{"formula": "TaNi₄Ga", "sg": "C2/m", "case": "(100) surface, 4.2 Å thin film", "xc": "optB88-vdW", "mean density of states in a window of roughly ±0.2 eV centred on EF [states/eV per atom]": 0.645}
{"formula": "Au₃TaSe₄", "sg": "P4̄3m", "xc": "DFT-PBEsol", "calculated VBM–CBM gap [eV]": 0.38}
{"formula": "NaRhSe₂", "sg": "R3̄m", "case": "(112̄0) surface, 3.8 Å thin film", "xc": "PBEsol+DMFT", "largest paramagnetic-state d-shell local moment at long times [Bohr magnetons]": 0.158, "largest unscreened (instantaneous) d-shell local moment [Bohr magnetons]": 1.324, "quasiparticle mass enhancement": 1.127}
{"formula": "YPd₆Cu₆", "sg": "C2/m", "case": "Au_Pd (site 3 of 3), substitution level 1/12", "xc": "DFT-r2SCAN", "substitution energy [eV]": 0.10}
{"formula": "LaInAl", "sg": "Pnma", "xc": "mBEEF", "remark": "doubtful: it includes the strain energy of another functional's geometry", "ΔEf [eV/atom]": -0.55}
{"formula": "Ba2BiTaO6", "sg": "C2/m", "case": "Rb substituting for Ba, 1 in 8", "xc": "HLE16", "calculated widest band gap in the vicinity of the Fermi level [eV]": 3.227, "calculated energy gap between occupied and unoccupied states [eV]": 0.000, "observed": "Ba2BiTaO6 (R-3): band gap = 3.2 eV (film, 40 nm, optical absorption)"}
{"formula": "Au₆Ag₂In", "sg": "C2/m", "case": "(001) surface, 8.2 Å thin film", "xc": "HISS", "calculated VBM–CBM gap [eV]": 0.00}
{"formula": "TaSnPt₂Se₈", "sg": "Pm", "case": "free-standing 2D crystal, number of layers: 2", "xc": "r2SCAN+D3(BJ)", "cleaving energy [J/m2]": 0.40}
{"formula": "Y₂AgGa₉", "sg": "P4/mmm", "case": "Hᵢ×, 24-atom simulation cell", "xc": "BEEF-vdW", "mean density of states in a window of roughly ±0.4 eV centred on EF [states/eV per atom]": 0.331}
{"formula": "FeCo4Ni", "sg": "P3m1", "xc": "DFT-PBEsol", "C13 [GPa]": 114.9, "C33 [GPa]": 400.8, "C44 [GPa]": 70.77, "largest on-site spin moment [Bohr magnetons]": 2.172, "VRH Poisson's ratio": 0.325, "aggregate compressional wave velocity VP [km s⁻¹]": 5.992}
{"formula": "Fe₅Al₃", "sg": "Im3̄m", "case": "V_Fe× (next to 8 Fe), 32-atom simulation cell", "xc": "PBEsol+DMFT", "largest paramagnetic-state d-shell local moment at long times [Bohr magnetons]": 2.308, "largest unscreened (instantaneous) d-shell local moment [Bohr magnetons]": 2.614}
{"formula": "Cs₂MoO₂S₂", "sg": "C2/c", "case": "(001) surface, 4.4 Å thin film", "xc": "DFT-HSE06", "calculated VBM–CBM gap [eV]": 3.65}
{"formula": "Nb₂V₄MoMn", "sg": "Cmmm", "xc": "AM05", "calculated VBM–CBM gap [eV]": 0.00}
{"formula": "CrIr2Rh", "sg": "I-4m2", "xc": "DFT-r2SCAN", "mean atomic volume [A^3/atom]": 13.7}
{"formula": "Ta2VO6", "sg": "P42/mnm", "case": "In substituting for V, 1 in 4", "xc": "DFT-r2SCAN", "remark": "not the ground state; doubtful: the moment doesn't fit the electron count, so bands are partly filled on this k-mesh", "total spin magnetic moment of the cell [Bohr magnetons]": 8.865, "largest on-site spin moment [Bohr magnetons]": 2.238}
{"formula": "TaPtTe5", "sg": "Cmcm", "xc": "r2SCAN+D3(BJ)", "unit cell dimension a [Å]": 3.736, "cell length b [Å]": 13.54, "c lattice constant [Å]": 15.50}
{"formula": "TaMo₃Ge₄Si₄", "sg": "Pm", "xc": "DFT-r2SCAN", "unit cell dimension a [Å]": 6.250, "cell length b [Å]": 3.387, "c lattice constant [Å]": 8.589}
{"formula": "ZrSHBr", "case": "sheet", "xc": "HISS", "calculated widest band gap in the vicinity of the Fermi level [eV]": 3.465, "calculated energy gap between occupied and unoccupied states [eV]": 3.465}
{"formula": "Sc₃O", "sg": "P6₃22", "case": "(112̄0) surface, 11.1 Å thin film", "xc": "DFT-HSE06", "calculated VBM–CBM gap [eV]": 0.00}
{"formula": "Zn4Al3", "sg": "P63/m", "xc": "optB86b-vdW", "mean density of states in a window of roughly ±0.4 eV centred on EF [states/eV per atom]": 0.356}
{"formula": "Na₂ThAs₂", "sg": "P3̄m1", "case": "(101̄1) surface, 17.2 Å thin film", "xc": "DFT-HSE06", "surface energy γ [J/m2]": 1.38}
{"formula": "Ba2CaSnTe4", "sg": "P2/m", "case": "neutral Te vacancy (next to 3 Ba, 2 Ca and 1 Sn), 32-atom cell", "xc": "DFT-r2SCAN", "calculated widest band gap in the vicinity of the Fermi level [eV]": 1.076, "calculated energy gap between occupied and unoccupied states [eV]": 0.579}
{"formula": "Ti6Ir5", "sg": "Cmmm", "xc": "DFT-HSE06", "mean density of states in a window of roughly ±0.4 eV centred on EF [states/eV per atom]": 0.591}
{"formula": "Pb₂SnSe₃", "sg": "Cmmm", "case": "(100) surface, 9.1 Å thin film", "xc": "optB86b-vdW", "valence band maximum below the vacuum level [eV]": 4.31}
{"formula": "Ag₄Zn₂Ga₅", "sg": "C2/m", "case": "(110) surface, 8.7 Å thin film", "xc": "DFT-r2SCAN", "mean density of states in a window of roughly ±0.2 eV centred on EF [states/eV per atom]": 0.271}
{"formula": "VSiSb", "sg": "P4/nmm", "case": "Si_Sb×, 24-atom simulation cell", "xc": "DFT-r2SCAN", "average nearest-neighbor outward relaxation at the defect site [Å]": -0.031, "max. displacement of host atoms [Å]": 0.075}
{"formula": "La₃Y₅Bi₄As₂Te₂", "sg": "Cm", "xc": "DFT-r2SCAN", "density [g/cm^3]": 7.001, "average nearest-neighbor distance [Å]": 3.076, "unit cell dimension a [Å]": 15.41, "cell length b [Å]": 8.878, "c lattice constant [Å]": 8.912, "β (conventional cell) [degrees]": 125.1}
{"formula": "La2AgAu3Sn4", "sg": "P-4m2", "case": "neutral Sn vacancy (site 1 of 3), 30-atom cell", "xc": "DFT-HSE06", "mean density of states in a window of roughly ±0.4 eV centred on EF [states/eV per atom]": 0.308}
{"formula": "InAl₃BAs₅", "sg": "R3m", "case": "(112̄0) surface, 5.9 Å thin film", "xc": "DFT-PBEsol", "valence band maximum below the vacuum level [eV]": 4.69}
{"formula": "Co₂Pd₂Ni₅", "sg": "C2/m", "xc": "EAM (force field)", "mean atomic volume [A^3/atom]": 12.0}
{"formula": "PbCd₄S₃Se₂", "sg": "C2/m", "case": "I_Se, substitution level 1/10", "xc": "DFT-r2SCAN", "unit cell dimension a [Å]": 13.31, "cell length b [Å]": 3.992, "c lattice constant [Å]": 9.848, "⟨dNN⟩ (dopant site, 6-fold coordination) [Å]": 3.081, "volume change per atom [%]": 1.384}
{"formula": "Co3Pd5", "sg": "P4/mmm", "xc": "DFT-r2SCAN", "mean density of states in a window of roughly ±0.4 eV centred on EF [states/eV per atom]": 0.807, "spin polarisation of the electronic states near the Fermi level [%]": -63.35, "largest on-site spin moment [Bohr magnetons]": 2.213}